We ran PBEsol on Co₅Ag₂Cu (space group P3m1) (biaxially strained by -2.25% in the (0001) plane, cell otherwise fixed) and found that its magnetic moment is 1.0 Bohr magnetons per atom. We ran PBEsol on TiVO₄ (space group Cmmm) (-2.4% isotropic strain within the (100) plane) and found that its magnetic moment is 0.2 Bohr magnetons per atom. When CaMnAsBi (space group I4/mmm) (+3% biaxial strain in the (001) plane) is calculated with HSE03, the magnetic moment is 0.0 Bohr magnetons per atom. We ran PBE on Zr₆Os₆FeGa₁₆ (space group Fm3̄m) and found that its magnetic moment is 0.0 Bohr magnetons per atom. When Cu₂CdSnO₄ (space group P3̄m1) (+3.6% isotropic strain within the (0001) plane) is calculated with PBEsol (remark: doubtful), the magnetic moment is 0.1 Bohr magnetons per atom. When Ti₂NbVO₈ (space group Cmm2) (at a pressure of 6 GPa) is calculated with PBEsol, the magnetic moment is 0.2 Bohr magnetons per atom. We ran PBE on Fe₂PtCo (space group I4/mmm) and found that its magnetic moment is 1.8 Bohr magnetons per atom. When Fe₂RuPd (space group Pmmm) (at the lattice parameters of Fe₂CoPd) is calculated with r2SCAN, the magnetic moment is 1.5 Bohr magnetons per atom. We ran r2SCAN on hexagonal BaVSe₃ and found that its magnetic moment is 0.2 Bohr magnetons per atom. When Sc₄Co₇Ge₆ (space group Im3̄m) is calculated with PBE, the magnetic moment is 0.0 Bohr magnetons per atom. We ran r2SCAN on Ag4Cr3AlO8 (space group C2/m) and found that its magnetic moment is 0.2 Bohr magnetons per atom. When Mn₅Pt₂Pd₃ (space group P2/m) is calculated with PBEsol, the magnetic moment is 2.2 Bohr magnetons per atom. When Sr₂GeMnO₆ (space group P3̄m1) (at a pressure of 3 GPa) is calculated with PBE (remark: not the ground state), the magnetic moment is 0.3 Bohr magnetons per atom. When an isolated sheet of BiVBr₆ (uniaxial strain εxx = +3%, x ∥ shortest lattice vector) is calculated with r2SCAN, the magnetic moment is 0.2 Bohr magnetons per atom. We ran optB86b-vdW on MgFeO₂ (space group R3̄m) (uniaxial [11̄00] strain of +3%, laterally clamped) and found that its magnetic moment is 1.0 Bohr magnetons per atom. When Fe₇Ru (space group Im3̄m) is calculated with LDA (VWN), the magnetic moment is 2.0 Bohr magnetons per atom. We ran PBE on CoPd (space group P4/mmm) (spins alternating (110) planes) and found that its magnetic moment is 0.0 Bohr magnetons per atom. In the lab, CoPd (phase not stated) shows a saturation moment per atom of 1.16 μB. When Mn₂Ni₄HgSi (space group R3̄m) is calculated with PBEsol, the magnetic moment is 1.0 Bohr magnetons per atom. When VSn₃S₈ (space group P2/m) (uniaxial [100] strain of +1.5%, laterally clamped) is calculated with PBE+D3(BJ), the magnetic moment is 0.1 Bohr magnetons per atom. We ran HSE06 on MoV₃O₈ (space group C2/m) and found that its magnetic moment is 0.4 Bohr magnetons per atom. When LiVP₃O₁₀H (space group C2) is calculated with PBEsol, the magnetic moment is 0.1 Bohr magnetons per atom. We ran PBE+U on LiAg₂CrF₆ (space group P2₁/c) and found that its magnetic moment is 0.3 Bohr magnetons per atom. When FeAl (space group Pm-3m) (+1.6% biaxial strain in the (001) plane) is calculated with revPBE, the magnetic moment is 0.4 Bohr magnetons per atom. When MgCo₃O₄ (space group P2/m) (uniaxial [010] strain of -3.6%, laterally clamped) is calculated with PBEsol, the magnetic moment is 0.0 Bohr magnetons per atom. We ran r2SCAN on MgFe2O4 (space group I41/amd) and found that its magnetic moment is 0.0 Bohr magnetons per atom. Experimentally, MgFe2O4 (spinel, Fd-3m) has a saturation moment per atom of 0.157 μB (0 K). We ran r2SCAN on KNiZn₃F₉ (space group P6̄c2) and found that its magnetic moment is 0.1 Bohr magnetons per atom. When MnBi (space group P6₃/mmc) (biaxially strained by -2.25% in the (112̄0) plane, cell otherwise fixed) is calculated with LDA, the magnetic moment is 1.4 Bohr magnetons per atom. Experimentally, MnBi (P63/mmc) has a net moment of 2.05 μB/atom (at 5 K, by magnetometry, on a single crystal). When LaMn₂Ge₂ (space group I4/mmm) is calculated with AM05, the magnetic moment is 0.8 Bohr magnetons per atom. Experiment gives it a saturation moment per atom of 0.6 μB (ThCr2Si2 type, powder, 4.2 K, at 20 kOe, Faraday method). When AuH₄CoO₄ (space group P1̄) is calculated with HSE06, the magnetic moment is 0.2 Bohr magnetons per atom. We ran PBEsol on NaLaMn₂O₆ (space group P4/mmm) (FM ordering) and found that its magnetic moment is 0.6 Bohr magnetons per atom. We ran PBEsol on CdMnS2 (space group R-3m) and found that its magnetic moment is 0.0 Bohr magnetons per atom. We ran PBE on an isolated sheet of CrCl₃ and found that its magnetic moment is 0.0 Bohr magnetons per atom.